DFT results

At the DFT (PBEsol) level, Hf3RuRh2 in P4/mmm (at 12 GPa) shows a density of states within about 0.2 eV of the Fermi level of 0.722 states/eV per atom.
At the PET-MAD-S 1.6 (machine-learned potential) level, LiAuSe in Cmcm shows a shear modulus (Hill average) of 7.66 GPa, a Young's modulus (Hill average) of 20.83 GPa, a Poisson's ratio (Hill average) of 0.359, a longitudinal speed of sound in a polycrystal of 2.348 km/s, a transverse speed of sound in a polycrystal of 1.101 km/s and an elastic Debye temperature of 126.6 K.
At the PET-MAD-S 1.6 (machine-learned potential) level, NaAg2AlBr6 in Fm-3m shows a volume of 28.0 Å³/atom.
According to DFT (PBEsol), PtSbSe in Pmn21 (remark: without LO-TO splitting) has a highest zone-center phonon of 210 cm-1.
According to r²SCAN+D3(BJ), cubic gold monosulfide in Fm-3m, no. 225 has a volume of 17.6 Å³/atom.
According to MACE-MPA-0 (machine-learned potential), Sr4ZnCdSi4O2S12 in P-4 (+1% uniaxial strain along [100]) has an energy relative to the unstrained cell of 0.409 meV/atom and a uniaxial stress, positive in tension of 0.558 GPa.
At the hybrid DFT (HSE06) level, Sc2Se3 in Fddd (-2% biaxial strain in the (001) plane) shows a volume of 23.5 Å³/atom.
According to WC, tetragonal lead(II) tungstate in I41/amd, no. 141 has a theoretical band gap of 3.49 eV. As measured, PbWO4 (I41/a) has a band gap of 4.7 eV (thermoluminescence and photocurrent).